Simulation summary

compound, space group, case, lab value, theory, remark, result
GdNbSe4, C2/c, -, -, SevenNet-l3i5 (machine-learned potential), -, Hill-averaged shear modulus GH 18.18 GPa; Young's modulus E in the Hill approximation 49.31 GPa; polycrystalline Poisson's ratio ν (Hill average) 0.356; longitudinal acoustic velocity (polycrystalline average) 3.647 km/s; polycrystalline transverse sound velocity 1.725 km/s; ΘD (elastic) 196.0 K
Si2HfVN4, R3m, -, -, DFT (PBEsol), -, average DOS within approximately ±0.2 eV of the Fermi level 0.433 states/eV per atom; spin polarization near the Fermi level 27.14 %; largest on-site spin moment 0.451 μ_B
Sb4TeSe3Cl4, P3m1, -, -, MACE-MPA-0+D3(BJ) (machine-learned potential), -, average volume per atom 30.3 Å³/atom
infinite-layer LaNiO2, -, +2.4% [001] uniaxial strain, -, r2SCAN meta-GGA, -, average DOS within approximately ±0.2 eV of the Fermi level 0.127 states/eV per atom; spin polarization near the Fermi level 63.39 %; largest on-site spin moment 0.923 μ_B; strain-induced change in total energy 5.139 meV atom⁻¹; σ_uniaxial (tensile > 0) 5.037 GPa
ordered In0.4Ga0.6P0.8As0.2, Cm, -2% [100] uniaxial strain, -, HSE06 hybrid DFT, -, average volume per atom 22.6 Å³/atom
CaIn2SiO6, Cc, P = 4 GPa, -, r2SCAN meta-GGA, doubtful, hole eff. mass (directional harmonic avg.) 2.259 m_e
CeCu2BiO2Se2, P4mm, -, -, r2SCAN meta-GGA, -, average DOS within approximately ±0.2 eV of the Fermi level 0.702 states/eV per atom; spin polarization near the Fermi level 96.88 %; largest on-site spin moment 0.928 μ_B
KNCO, R3m, -, -, DFT-LDA, -, hole eff. mass (directional harmonic avg.) 2.240 m_e
C40H42, P-1, P = 1 GPa, "C40H42 (P-1): optical gap = 2.47 eV (film, optical absorption onset)", DD-RSH-CAM, -, calculated direct band gap 3.101 eV
A15 niobium, -, -, "Nb (Im-3m): band gap = 0 eV (a metal, no gap)", r²SCAN+SOC, -, calculated electronic band gap 0.00 eV
PtCo3Al4, P4/mmm, -, -, r2SCAN meta-GGA, -, B0 202 GPa
KHgO, C2/m, -, -, MACE-MPA-0 (machine-learned potential), -, average volume per atom 26.0 Å³/atom
Ba2SOCl2, C2, -, -, HSE06+D3, -, electron effective mass m* 0.96 m_e
Sn6SiO8, F-43m, -, -, B3LYP, -, calculated electronic band gap 2.81 eV
Cu6AlGaPtO8, F-43m, -, -, r2SCAN meta-GGA, -, magnetic moment per atom 0.35 μB/atom
Ca2Ir3Pb, R-3m, -, -, r2SCAN meta-GGA, -, average volume per atom 19.8 Å³/atom
Ir5CuAl4, P4/mmm, -0.5% biaxial strain in the (001) plane, -, DFT (PBEsol), -, calculated electronic band gap 0.00 eV
Rb3TaSeTe3, Cm, "Cm chemical order, 53% hetero-pairs", -, DFT (PBEsol), doubtful: a label or description may not fit the structure that was computed, energy relative to the R3m ordering -2.584 meV atom⁻¹
Mg2CuAlTe4, I-42m, -, -, r2SCAN meta-GGA, -, elastic constant C13 37.45 GPa; elastic constant C33 63.80 GPa; elastic constant C44 23.29 GPa; polycrystalline Poisson's ratio ν (Hill average) 0.323; longitudinal acoustic velocity (polycrystalline average) 3.957 km/s; polycrystalline transverse sound velocity 2.025 km/s
Ti3MoN4, R-3m, +3% (0001) biaxial strain, -, DFT-LDA, -, average DOS within approximately ±0.2 eV of the Fermi level 0.512 states/eV per atom
TaFe4Au, F-43m, -, -, HSE06 hybrid DFT, doubtful, average volume per atom 14.0 Å³/atom
Ta2MoSi2C5, P3m1, P3m1 order with 43% unlike pairs, -, rMS-RPBEl, -, average DOS within approximately ±0.4 eV of the Fermi level 0.418 states/eV per atom
MgLuPd4In2, R-3m, -, -, MACE-MPA-0 (machine-learned potential), -, B0 100 GPa
RuFeZn4, Pmmm, -, -, SevenNet-0 (machine-learned potential), -, lowest zone-center optical phonon frequency (negative if imaginary) 27.04 cm^-1
Ba3SSe2, P-3m1, +1% (11-20) biaxial strain, -, r2SCAN meta-GGA, -, average volume per atom 35.9 Å³/atom
NiAu2, C2/m, at 16 GPa, -, PBEsol+DMFT, -, long-time d-shell moment in the paramagnet (maximum over sites) 0.313 μ_B; largest instantaneous d-electron local moment 1.000 μ_B; mass enhancement m*/m 2.066
AlB4N5, I-4, -, -, SevenNet-l3i5 (machine-learned potential), -, B0 294 GPa
Mg2SiTe4, I-42m, -, -, optPBE-vdW, doubtful, hole eff. mass (directional harmonic avg.) 0.986 m_e
Hf5C4O, R-3m, -, -, MACE-MPA-0 (machine-learned potential), -, Hill-averaged shear modulus GH 161.7 GPa; Young's modulus E in the Hill approximation 397.4 GPa; elastic constant C11 490.5 GPa; elastic constant C12 143.0 GPa; elastic constant C13 126.8 GPa; elastic constant C33 429.1 GPa
ZnBi2PbO6, R3, -, -, MACE-MPA-0 (machine-learned potential), -, lowest zone-center optical phonon frequency (negative if imaginary) 40.84 cm^-1
VNb2Mo4, R3m, -, -, HSE06 hybrid DFT, -, average volume per atom 16.2 Å³/atom
PdIn, Pm-3m, -, -, DFT (PBEsol), -, B0 137 GPa